Computed values

formula & space group & system & theory & remark & result & experimental value \\
\hline
Bi2UO6 & No. 164 & (0001)-plane biaxial strain: +1% & DSH & - & computed minimum direct energy gap 3.766 eV & - \\
anatase TiO2 & I41/amd & -3% biaxial strain in the (001) plane & WC & - & computed minimum direct energy gap 2.682 eV & unstrained TiO2 (anatase, I41/amd): smallest direct gap 3.5 eV \\
AlSc4YN6 & No. 10 & - & DFT-r2SCAN & - & computed minimum direct energy gap 0.561 eV & - \\
C10F8 & P21/c & - & GLLB-SC & - & computed minimum direct energy gap 4.450 eV & - \\
ZnHg3STe3 & No. 160 & under +1.8% shear between [11-20] and [0001] & evGW@r²SCAN & - & computed minimum direct energy gap 0.369 eV & - \\
TiAl2SrO6 & No. 155 & fixed SrAl2ZrO6 cell & DFT-HSE06 & - & computed minimum direct energy gap 3.124 eV & - \\
Cs4Ag2AsSb & Amm2 & - & DFT-HSE06 & - & computed minimum direct energy gap 1.633 eV; direction-averaged hole mass mh (harmonic mean) 1.344 m_e & - \\
C10H34N4Li2O22P4 & P-1 & - & DD-r²SCANH & - & computed minimum direct energy gap 7.667 eV & - \\
Ba3As2S8 & No. 164 & (0001)-plane biaxial strain: +1.5% & DD-r²SCANH & - & computed minimum direct energy gap 2.854 eV; median optical excitation energy 7.847 eV & - \\
NbCsS2 & No. 187 & - & DFT (LDA) & doubtful: the gap is so narrow that the bands may be crossed or inverted & computed minimum direct energy gap 0.677 eV & - \\
CaRbSbBr6 & No. 149 & - & LDA (VWN) & - & computed minimum direct energy gap 3.035 eV & - \\
TlCdCsP2 & No. 12 & fixed CsCdInP2 cell & r²SCAN+D3(BJ) & - & computed minimum direct energy gap 0.419 eV & - \\
TaAg3SSe3 & No. 160 & - & DD-RSH-CAM & - & computed minimum direct energy gap 3.716 eV & - \\
magnesium orthosilicate & No. 164 & -2.25% axial strain along [1-100] at fixed cross-section & HSE12s & - & computed minimum direct energy gap 7.226 eV; median optical excitation energy 15.01 eV & unstrained Mg2SiO4 (forsterite, Pnma): band gap 8.4 eV (single crystal) \\
lithium metasilicate & No. 36 & [010] axis strained uniaxially by +1.2% & DFT-PBEsol & - & computed minimum direct energy gap 5.431 eV & - \\
C4H6Cl10Ge4 & No. 2 & - & rev-vdW-DF2 & - & computed minimum direct energy gap 3.983 eV & - \\
wurtzite-stannite Cu2CdGeS4 & Pmn21 & +1.6% uniaxial strain along [001] & HLE17 & - & computed minimum direct energy gap 1.251 eV & unstrained Cu2CdGeS4 (orthorhombic, Pmn21): band gap 2.05 eV \\
ZrSn2HfS8 & No. 12 & - & HSE12s & - & computed minimum direct energy gap 1.267 eV & - \\
vacancy-ordered double perovskite cesium platinum iodide & - & (111)-plane biaxial strain: +0.75% & DFT-PBEsol & - & computed minimum direct energy gap 0.430 eV & unstrained Cs2PtI6 (Fm-3m): band gap 1.3 eV (powder, experimental gap) \\
B1 gallium nitride & - & (110)-plane biaxial strain: +1.5% & DFT (LDA) & - & computed minimum direct energy gap 2.793 eV & unstrained GaN (2H, P63mc): band gap 3.4 eV \\
SiGe4C3 & No. 121 & (100)-plane biaxial strain: +1.5% & DFT-HSE06 & - & computed minimum direct energy gap 0.995 eV; strain energy 5.616 meV/atom; average in-plane stress (σxx + σyy)/2 (tensile > 0) 4.236 GPa & - \\
NaHg2GaSe3S & Cm & - & evGW0@r²SCAN & - & computed minimum direct energy gap 1.241 eV & - \\
Rb3NbO4 & I-42m & +4.5% biaxial strain in the (100) plane, other dimensions held & vdW-DF-C09 & - & computed minimum direct energy gap 3.148 eV & - \\
ilmenite-type manganese metagermanate & - & (0001)-plane biaxial strain: -1.5% & DFT-PBEsol & - & computed minimum direct energy gap 1.184 eV & - \\